Calculated properties

monoclinic Al$_2$B$_3$N$_5$ in Cm, no. 8, (001) plane strained biaxially by -4.5%; GW (G0W0@PBE); calculated minimum vertical band gap 4.201 eV
rhombohedral YKS$_2$ in R$\bar{3}$m, no. 166; PBE; calculated minimum vertical band gap 3.041 eV
tetragonal V$_6$Na$_3$N$_{11}$ in P4bm, no. 100, -3% axial strain in the [100] direction; PBE0; calculated minimum vertical band gap 2.836 eV
rhombohedral ordered CdS$_{0.5}$Se$_{0.5}$ in R3m, no. 160, (0001) plane strained biaxially by -1%; PBEsol; calculated minimum vertical band gap 0.576 eV
monoclinic HfGeSi$_2$O$_8$ in Pm, no. 6, +3% biaxial strain in (010), no Poisson relaxation; LAK; calculated minimum vertical band gap 2.618 eV
orthorhombic Nb$_2$CdZnO$_7$ in Imma, no. 74; HSE06@PBE; calculated minimum vertical band gap 3.755 eV
Sn$_2$ZrSe$_6$, two-dimensional (2D) nanosheet; PBE; calculated minimum vertical band gap 0.680 eV
trigonal Y$_2$LuLaO$_6$ in P3m1, no. 156; HSE06@PBE; calculated minimum vertical band gap 6.076 eV
monoclinic B$_2$NP in C2/m, no. 12; r2SCAN; calculated minimum vertical band gap 1.526 eV
trigonal InSc$_2$N$_3$ in P$\bar{3}$m1, no. 164, -1% axial strain in the [0001] direction; HSE06; calculated minimum vertical band gap 3.385 eV
Ru2GeSi in P21, +1.6% uniaxial strain along [010], other dimensions held; mBJ (remark: doubtful: the gap is so narrow that the bands may be crossed or inverted); calculated minimum vertical band gap 0.305 eV [expt.: unstrained RuSi0.5Ge0.5 (alloy, P213): band gap = 0.2 eV (electrical transport)]
Bi$_2$OTe$_2$, two-dimensional (2D) nanosheet; HSE06@PBE; calculated minimum vertical band gap 1.364 eV